[MACE-MPA-0 (machine-learned potential)] Ag₅Cl₄Br in C2/m, monoclinic: shear modulus (Hill average) = 5.61 GPa, Young's modulus (Hill average) = 16.11 GPa
[GGA-PBEsol] hafnium germanate (HfGeO₄) in P2/c, monoclinic: density = 7.205 g/cm³, mean distance to the nearest neighbour = 1.913 Å, lattice constant a = 5.412 Å, lattice constant b = 5.432 Å, lattice constant c = 5.621 Å, β of the conventional cell = 118.5 °
[MACE-MPA-0 (machine-learned potential)] lead tantalum niobium oxide PbTaNb₂O₆ in Amm2, orthorhombic: lowest optical phonon at the zone centre (negative if imaginary) = 33.05 cm⁻¹
[GGA-PBEsol] BaAl2HfO6 in P4/mmm: volume = 10.4 Å³ per atom
[PBE0@PBE] strontium aluminum niobate (Sr₂AlNbO₆) in P4/mmm, tetragonal: theoretical smallest direct gap = 3.783 eV
[HSE06@PBE] Bi2S3, sheet, +1.2% biaxial strain in its plane: electron affinity = 5.23 eV
[GGA-PBEsol] Co-Ga compound CoGa in R-3m, rhombohedral: net magnetic moment = 0.36 μB per atom
[r²SCAN+rVV10] cesium lithium cadmium fluoride CsLiCdF₄ in P4/mmm, tetragonal: theoretical band gap = 3.66 eV
[mBJ] Ge₅Si in Imm2, orthorhombic, +1.5% isotropic strain within the (001) plane: hole mass (harmonic mean over directions) = 0.123 m_e
[PET-MAD-S 1.6+D3(BJ) (machine-learned potential)] Bi₂Sb₄Se₂Te₇ in C2/m, monoclinic, +0.8% strain applied along the [010] axis: volume = 32.4 Å³ per atom
[GGA-PBE] copper cadmium tin oxide Cu₂CdSnO₄ in C2/m, monoclinic: shortest distance from Cu to its first shell of neighbours = 1.865 Å, longest distance from Cu to its first shell of neighbours = 1.875 Å
[r²SCAN] tin silicide SnSi₅ in P3m1, trigonal, shear strain of +1.2% between the [0001] and [11-20] directions (remark: without LO-TO splitting): highest zone-center phonon frequency = 494 cm⁻¹
[GGA-PBEsol] Mn-Pd compound MnPd in C2/m, monoclinic, at p = 6 GPa: volume = 13.5 Å³ per atom [measured: MnPd (P4/mmm) at ambient pressure: volume 14.84 Å³/atom (diffraction)]
[GGA-PBEsol] Mg2ScNbO6 in P4/mmm: density = 3.790 g/cm³, mean distance to the nearest neighbour = 2.065 Å, lattice constant a = 3.936 Å, lattice constant c = 7.991 Å, mean distance from the Mg site to its 12 nearest neighbours = 2.809 Å
[rev-vdW-DF2] Cu₂SnSiO₄ in Cm, monoclinic: mean distance from the Si site to its 2 nearest neighbours = 1.699 Å
[SCAN] strontium titanium hafnium oxide Sr₂TiHfO₆ in P4/mmm, tetragonal (remark: doubtful): mean electron effective mass = 0.71 electron masses
[DFT-LDA] Cu-Zr compound CuZr in Pm-3m, cubic, +3% isotropic strain within the (111) plane: volume = 16.8 Å³ per atom
[MACE-MPA-0 (machine-learned potential)] stannite-type CZGSe, +3% isotropic strain within the (001) plane: volume = 23.0 Å³ per atom [measured: unstrained Cu2ZnGeSe4 (I-42m): volume 21.73 Å³/atom (diffraction)]
[r²SCAN] NbAs in I41md: bulk modulus = 171 GPa [measured: bulk modulus 179.6 GPa (tetragonal, powder, 300 K, high-pressure XRD)]
[rVV10] VFeP₂S₆ in C2, monoclinic, at p = 1 GPa: largest spin moment on one atom = 2.932 μB
[GFN1-xTB (tight binding)] tungsten molybdenum selenide W₃MoSe₁₂ in P4, tetragonal, at p = 1 GPa: volume = 25.5 Å³ per atom
[r²SCAN] Ti3MoN2 in Imm2, +3% uniaxial strain along [001]: lattice constant a = 4.119 Å, lattice constant b = 4.176 Å, lattice constant c = 8.853 Å, density = 5.835 g/cm³, mean distance to the nearest neighbour = 2.050 Å, shortest distance from N to its first shell of neighbours = 2.013 Å
[DFT-LDA] cobalt nickel silicide CoNi₃Si₈ in C2/m, monoclinic, shear strain of +2.4% between the [010] and [100] directions: density of states within about 0.4 eV of the Fermi level = 0.189 states/eV per atom, energy relative to the unstrained cell = 1.506 meV/atom, shear stress = 1.534 GPa
[LAK] gallium aluminum nitride GaAl₃N₄ in P3m1, trigonal, +0.8% strain applied along the [0001] axis: energy relative to the unstrained cell = 0.771 meV/atom, uniaxial stress, positive in tension = 3.115 GPa